Calculated properties

When barium manganite in #186 is calculated with r²SCAN+U, harmonic (remark: with Born charges and ε∞ in PBEsol+U), the highest Γ phonon frequency (with NAC) is 676 1/cm.
We ran r²SCAN, Reuss's bound at 300 K on wurtzite gallium nitride in #186 and found that its bulk modulus K is 191 GPa. Experimentally, it has a bulk modulus of 200 GPa (recommended rounded value).
When EuGeLi₂S₄ in #121 is calculated with r²SCAN0, the lattice parameter a is 6.533 Å and the lattice constant c is 7.741 Å. In the lab, it shows a = 6.545, c = 7.696 Å.
When Ba9SrTi10O30 in P4 is calculated with PBE0, the lattice parameter a is 8.821 Å and the lattice constant c is 8.222 Å.
When rock-salt MgS in Fm-3m is calculated with RPBE, the ε(0) is 17.6. Experiment gives it a static permittivity of 11 (rock salt).
When stibnite antimony sulfide is calculated with RPBE (remark: it relaxed far from the starting structure), the ΔEf is -0.23 eV atom⁻¹. When it is measured, the formation enthalpy is -129.7 kJ/mol (powder, 298 K, direct synthesis calorimetry).
When FeGe2 in I4/mcm is calculated with r²SCAN+rVV10, the lattice parameter a is 5.884 Å and the lattice constant c is 4.889 Å. When it is measured, a = 5.89, c = 4.936 Å (4.2 K, neutron powder diffraction).
When manganese distannide in #140 is calculated with SCAN, the spin moment per Mn atom is 3.54 Bohr magnetons. As measured, MnSn2 (I4/mcm) has an ordered moment of 2.33 μB (for Mn).
When defect chalcopyrite zinc thiogallate is calculated with PBE, the ΔEf is -0.73 eV atom⁻¹.
When Cs2SnI6 in Fm-3m is calculated with vdW-DF2, the V/N is 48.8 Å³/atom. As measured, it has a volume of 43.67 Å³/atom (293 K, diffraction).
We ran HISS on KInS2 in C2/c (on the r2SCAN+rVV10 structure) and found that its computed direct band gap is 3.75 eV.
We ran r²SCAN+D4 on lithium trihydrogen selenite in #7 and found that its ΔEf is -1.13 eV atom⁻¹. In experiments on it, the formation enthalpy is -1371.7 kJ/mol, or -1.1847 eV/atom (single crystal, 298.15 K, solution calorimetry).
We ran LDA on Nb₄O₁₅Sr₅ in #165 and found that its ΔEf is -3.30 eV atom⁻¹.
When GeP₄Rb₄S₁₂ in #15 is calculated with RPBE, the computed direct band gap is 2.29 eV.
When K2AgIn3Se6 in C2/c is calculated with SCAN, the computed energy band gap is 1.49 eV.
We ran LDA on orthorhombic perovskite terbium orthoferrite (remark: 4f moments left out) and found that its total magnetic moment per atom is 0.20 μB per atom.